According to r²SCAN, GaZnFe<sub>2</sub> (space group P4/mmm, no. 123) has a density ρ of 8.02 g/cm3, an E<sub>hull</sub> (compound itself excluded from the hull) of 22 meV atom⁻¹, an atomization energy per atom of 3.48 eV atom⁻¹ and a density of states at the Fermi energy of 0.52 per eV per atom. At the r²SCAN level, Cr<sub>5</sub>Ge (space group Immm, no. 71) shows a net spin moment of 0.3 μB per atom. According to r²SCAN, VPd5 (space group C2/m) has an incompressibility of 181 GPa. At the r²SCAN level, InAuCaO<sub>4</sub> (space group C2/c, no. 15) shows an E<sub>form</sub> of -1.6 eV atom⁻¹. According to r²SCAN, Ir<sub>4</sub>InBi<sub>3</sub>O<sub>14</sub> (space group R-3m, no. 166) has a shear modulus of 95 GPa and a tensile modulus of 247 GPa. According to r²SCAN, Na2BeO2 (space group I-42d) has an incompressibility of 101 GPa. At the r²SCAN level, aluminum(III) oxide (space group R-3m, no. 166) shows an E<sub>form</sub> of -3.0 eV atom⁻¹. Measurements on Al2O3 (corundum, R-3c) find a formation enthalpy of -1670 kJ/mol (293 K). According to r²SCAN, Ca<sub>2</sub>Mg<sub>7</sub>TcC<sub>10</sub>N<sub>20</sub> (space group P-3m1, no. 164) (remark: the magnetic order is undecided) has a net spin moment of 0.0 μB per atom. At the r2SCAN+DMFT at 600 K level, AgCu2O4 (space group I41/a) (double counting: following, bands: r2scan, kelvin: 600) shows a magnetic-ion character at the poorer band edge in DMFT, set to 0 if gapless or if a wide band determines the gap of 0.00 %. According to r²SCAN, Mg7Mn5V4O16 (space group P-4m2) has a density ρ of 4.73 g/cm3, an E<sub>hull</sub> (compound itself excluded from the hull) of 80 meV atom⁻¹ and an atomization energy per atom of 5.31 eV atom⁻¹. According to r²SCAN, In<sub>2</sub>Co<sub>5</sub>FeN<sub>2</sub> (space group I4/mmm, no. 139) has a net spin moment of 0.8 μB per atom. At the r2SCAN+rVV10 level, Os<sub>2</sub>ScAs (space group Fm-3m, no. 225) shows an average volume per atom of 15 Å³/atom. At the r2SCAN+rVV10 level, Bi<sub>3</sub>GdO<sub>6</sub> (space group P-1, no. 2) shows an E<sub>form</sub> of -1.9 eV atom⁻¹. According to r2SCAN+U, Co<sub>2</sub>O<sub>5</sub>As (space group C2/c, no. 15) has an incompressibility of 126 GPa. At the r2SCAN+rVV10 level, scandium sesquitelluride (space group Immm, no. 71) shows an average volume per atom of 30 Å³/atom. Experiment gives Sc2Te3 (Fddd) a volume of 29.41 Å³/atom (298 K, diffraction). According to r2SCAN+rVV10, ZrOSe (space group Pnma, no. 62) has a density ρ of 6.29 g/cm3, an E<sub>hull</sub> (compound itself excluded from the hull) of 102 meV atom⁻¹ and an atomization energy per atom of 6.43 eV atom⁻¹. At the r²SCAN level, Ba<sub>3</sub>Sb<sub>2</sub>P<sub>4</sub> (space group P4/mmm, no. 123) shows a density ρ of 4.26 g/cm3, an E<sub>hull</sub> (compound itself excluded from the hull) of 326 meV atom⁻¹, an atomization energy per atom of 3.40 eV atom⁻¹ and a density of states at the Fermi energy of 0.37 per eV per atom. At the r2SCAN+rVV10 level, Mn<sub>2</sub>CoS<sub>3</sub> (space group C2, no. 5) shows an E<sub>form</sub> of -0.9 eV atom⁻¹. At the AMSET (on r2SCAN's bands) level, BiSr<sub>2</sub>Ba<sub>2</sub>SbTe (space group I2<sub>1</sub>2<sub>1</sub>2<sub>1</sub>, no. 24) (light: sun, lifetime: 1, gap: HSE06, bands: semilocal) shows an electron mobility in the cell of 13.5 cm² V⁻¹ s⁻¹ and a μ<sub>h</sub> in the photovoltaic cell of 52.6 cm² V⁻¹ s⁻¹. According to r²SCAN, Mo<sub>2</sub>NiN<sub>3</sub> (space group P-31m, no. 162) has a density ρ of 8.43 g/cm3, an E<sub>hull</sub> (compound itself excluded from the hull) of 65 meV atom⁻¹, an atomization energy per atom of 5.42 eV atom⁻¹ and a density of states at the Fermi energy of 0.25 per eV per atom. At the r²SCAN level, InCuO (space group I4/mmm, no. 139) shows a density ρ of 6.62 g/cm3, an E<sub>hull</sub> (compound itself excluded from the hull) of 514 meV atom⁻¹, an atomization energy per atom of 3.57 eV atom⁻¹ and a density of states at the Fermi energy of 0.19 per eV per atom. According to r²SCAN, cubic double perovskite strontium aluminum tantalate has a shear modulus of 119 GPa and a tensile modulus of 295 GPa. At the r²SCAN level, Bi<sub>4</sub>Cd<sub>2</sub>Mg<sub>3</sub>Ba (space group P-3m1, no. 164) shows a net spin moment of 0.0 μB per atom. According to r2SCAN+U+rVV10, MnInO<sub>5</sub>As (space group P-1, no. 2) has an average volume per atom of 13 Å³/atom. At the r²SCAN level, TiCuAgBaSe<sub>4</sub>(101) (space group I-4, no. 82) (remark: perhaps lowered by a distortion) shows an E<sub>surf</sub> of 0.3 J m⁻². At the r²SCAN level, CuCaLiS<sub>2</sub> (space group P3m1, no. 156) shows a shear modulus of 44 GPa and a tensile modulus of 109 GPa. According to r2SCAN+rVV10, LiBiS2 (space group Pnnm) has an E<sub>form</sub> of -0.8 eV atom⁻¹. At the r²SCAN level, SnTiSi (space group Cmcm, no. 63) shows a net spin moment of 0.0 μB per atom. According to r²SCAN, Ga<sub>3</sub>Ge<sub>2</sub> (space group C2/m, no. 12) has an average volume per atom of 21 Å³/atom. At the r²SCAN level, Ag<sub>3</sub>HSe<sub>2</sub>O<sub>8</sub> (space group P-1, no. 2) shows a shear modulus of 8 GPa and a tensile modulus of 22 GPa. According to r²SCAN, TlPtK (space group F-43m, no. 216) has a theoretical E<sub>gap</sub> of 0.0 eV. According to r²SCAN, RuNiW (space group P2<sub>1</sub>/m, no. 11) has an E<sub>form</sub> of 0.0 eV atom⁻¹.